First-principles data

Formula & Space group & Case & observed & Method & Result \\
\hline
W$_{2}$MoO$_{9}$ & #164 & -1.5% uniaxial strain along [0001] & - & r2SCAN meta-GGA & a 5.408 Å; c 6.487 Å; D$_{calc}$ 6.139 g/cm³; average nearest-neighbor distance 1.897 Å; shortest Mo–neighbor distance in the first coordination shell 1.894 Å; longest center-to-vertex distance in the Mo coordination polyhedron 1.894 Å \\
In$_{6}$P$_{5}$As & #21 & - & - & DFT (PBEsol) & a 5.910 Å; unit cell dimension b 17.72 Å; c 5.910 Å; D$_{calc}$ 4.930 g/cm³; average nearest-neighbor distance 2.551 Å \\
AlGaO$_{3}$ & #148 & +3% biaxial strain in the (0001) plane & - & DFT (PBEsol) & a 5.033 Å; c 13.02 Å; D$_{calc}$ 5.048 g/cm³; average nearest-neighbor distance 1.919 Å; shortest Al–neighbor distance in the first coordination shell 1.913 Å; longest center-to-vertex distance in the Al coordination polyhedron 1.987 Å \\
Sc4Ga3BN8 & Pm & - & - & DFT (PBE) & a 5.904 Å; unit cell dimension b 3.375 Å; c 9.963 Å; D$_{calc}$ 4.282 g/cm³; average nearest-neighbor distance 1.902 Å; β (conventional cell) 90.25 ° \\
TiCoNiAl & #99 & - & - & DFT (PBE) & a 2.985 Å; c 5.735 Å; D$_{calc}$ 6.254 g/cm³; average nearest-neighbor distance 2.531 Å \\
Ru$_{4}$Ir$_{3}$ & #156 & at 3 GPa & - & DFT (PBEsol) & a 2.700 Å; c 30.04 Å; D$_{calc}$ 17.18 g/cm³; average nearest-neighbor distance 2.629 Å; shortest Ru–neighbor distance in the first coordination shell 2.592 Å; longest center-to-vertex distance in the Ru coordination polyhedron 2.700 Å \\
CuBr$_{2}$ & #12 & +1.6% biaxial strain in the (001) plane & CuBr2 (C2/m): a = 7.21, b = 3.47, c = 7.05 Å (on the paper's own axes); unstrained CuBr2 (monoclinic, C2/m): density 4.77 g/cm³ (298 K) & r2SCAN+D3(BJ) & a 7.292 Å; unit cell dimension b 3.515 Å; c 6.760 Å; D$_{calc}$ 4.931 g/cm³; average nearest-neighbor distance 2.417 Å; shortest Br–neighbor distance in the first coordination shell 2.417 Å \\
HfTi3AlN3 & P-6m2 & +2% uniaxial strain along [11-20] & - & DFT (PBEsol) & a 3.037 Å; c 23.41 Å; D$_{calc}$ 6.867 g/cm³; average nearest-neighbor distance 2.192 Å; shortest Hf–neighbor distance in the first coordination shell 2.186 Å; longest center-to-vertex distance in the Hf coordination polyhedron 2.221 Å \\